Computed values

CrSb2 (space group Pnnm, #58)
functional: HSEsol
formation energy: -0.13 eV per atom

C15 ZrMo2 (space group Fd-3m, #227)
functional: r²SCAN-L
formation energy: -0.14 eV per atom
experiment: formation enthalpy -17.4 kJ/mol, or -0.06011 eV/atom (powder, high-temperature direct synthesis calorimetry)

Cr2SiO4 (space group Fddd)
functional: r²SCAN+D4
formation energy: -2.40 eV per atom

In4(P2S6)3 (space group P2_1/c, #14)
functional: r²SCAN+rVV10
formation energy: -0.49 eV per atom

LiSrAl3N4 (space group P-1, #2)
functional: vdW-DF-cx
formation energy: -1.31 eV per atom

marcasite-type OsP2 (space group Pnnm)
functional: HSE06, corrected for spin-orbit coupling
formation energy: -0.68 eV per atom
experiment: formation enthalpy -33 kcal/mol (298 K)

Cd4As2Br3 (space group Pa-3, #205)
functional: DFT (PBEsol)
formation energy: -0.46 eV per atom

tetragonal BiOBr
functional: DFT (PBE)
remark: it relaxed far from the starting structure
formation energy: -1.12 eV per atom
experiment: formation enthalpy -297 kJ/mol

Cr2GeC MAX phase (space group P63/mmc)
functional: HSE06 hybrid DFT
formation energy: 0.05 eV per atom

BaB6 (space group Pm-3m)
functional: BEEF-vdW
formation energy: -0.45 eV per atom
experiment: formation enthalpy -79.6 kcal/mol (298 K)

sulvanite Cu3NbS4 (space group P-43m, #215)
functional: BLYP
formation energy: -0.69 eV per atom

β′-CuZn
functional: optB88-vdW
formation energy: -0.08 eV per atom
experiment: formation enthalpy -23.9 kJ/mol, or -0.124 eV/atom